Calculated properties

Crystal	Symmetry	Method	Remark	Result	experiment
Hg7Cd8PtSe8S8	P1	r²SCAN+rVV10	-	maximum local moment m_max 0.68 μ_B; magnetisation μ_0M 0.00 T; min(E_non-FM) − E_FM -15 meV per magnetic atom	-
NiRh₈	I4/mmm	r²SCAN	-	maximum local moment m_max 0.76 μ_B; magnetisation μ_0M 0.00 T; abs(P(E_F)) 0.00 %; min(E_non-FM) − E_FM -14 meV per magnetic atom	-
Cu₂GdKP₂	P3̄m1	r²SCAN	the magnetic order is undecided	maximum local moment m_max 7.03 μ_B; magnetisation μ_0M 0.68 T; abs(P(E_F)) 61 %; min(E_non-FM) − E_FM 0.0 meV per magnetic atom	-
CeNi₄Zn	P6̄m2	r²SCAN+rVV10	the magnetic order is undecided	maximum local moment m_max 0.34 μ_B; magnetisation μ_0M 0.02 T; abs(P(E_F)) 24 %; min(E_non-FM) − E_FM 2 meV per magnetic atom	-
CoCrPt₂	P4/mmm	r²SCAN	-	maximum local moment m_max 3.18 μ_B; magnetisation μ_0M 0.25 T; abs(P(E_F)) 77 %	-
Cd8Zn23CoTe32	P-42m	r²SCAN+rVV10	-	maximum local moment m_max 2.34 μ_B; magnetisation μ_0M 0.00 T; min(E_non-FM) − E_FM -4 meV per magnetic atom	-
MnGe	P213	r²SCAN	-	maximum local moment m_max 3.21 μ_B; magnetisation μ_0M 0.00 T; abs(P(E_F)) 0.00 %; min(E_non-FM) − E_FM -20 meV per magnetic atom	ordered moment = 1.83 μB (B20 cubic, for Mn, 10 K, neutron powder diffraction), saturation moment per atom = 0.95 μB (B20, in a saturating field, 5 K, approximate; field-induced technical saturation above about 13 T, helimagnet, magnetization curves)
Cu₂O₅Rh	C2/c	r²SCAN	-	maximum local moment m_max 0.80 μ_B; magnetisation μ_0M 0.00 T; min(E_non-FM) − E_FM -50 meV per magnetic atom	-
Zn7Be8ReS16	P1	r²SCAN	the magnetic order is undecided	maximum local moment m_max 0.41 μ_B; magnetisation μ_0M 0.02 T; min(E_non-FM) − E_FM -1 meV per magnetic atom	-
Zr3BiN	Pm-3m	r²SCAN	-	maximum local moment m_max 0.30 μ_B; magnetisation μ_0M 0.30 T; abs(P(E_F)) 4 %; min(E_non-FM) − E_FM 31 meV per magnetic atom	-
Bi₃O₃₂V₁₆	P1	r²SCAN+U	the magnetic order is undecided	maximum local moment m_max 1.39 μ_B; magnetisation μ_0M 0.46 T; min(E_non-FM) − E_FM 1 meV per magnetic atom	-
Bi₅Hf₂MnZr₈	I422	r²SCAN	-	maximum local moment m_max 3.79 μ_B; magnetisation μ_0M 0.00 T; abs(P(E_F)) 0.00 %; min(E_non-FM) − E_FM -25 meV per magnetic atom	-
Ca2Mo3O8	P-1	r²SCAN+U	the magnetic order is undecided	maximum local moment m_max 1.08 μ_B; magnetisation μ_0M 0.13 T	-
Mg₈O₁₆V₅	P1̄	r²SCAN	-	maximum local moment m_max 1.58 μ_B; magnetisation μ_0M 0.00 T; min(E_non-FM) − E_FM -9 meV per magnetic atom	-
Ba₄Mn₃O₁₀	Cmce	r²SCAN	-	maximum local moment m_max 2.43 μ_B; magnetisation μ_0M 0.00 T; min(E_non-FM) − E_FM -38 meV per magnetic atom	ordered moment = 2.23 μB (orthorhombic, zigzag chains of face-sharing trimers, powder, for Mn, neutron diffraction)
CScTa	P3̄m1	r²SCAN+rVV10	-	maximum local moment m_max 0.09 μ_B; magnetisation μ_0M 0.00 T; abs(P(E_F)) 0.00 %; min(E_non-FM) − E_FM -24 meV per magnetic atom	-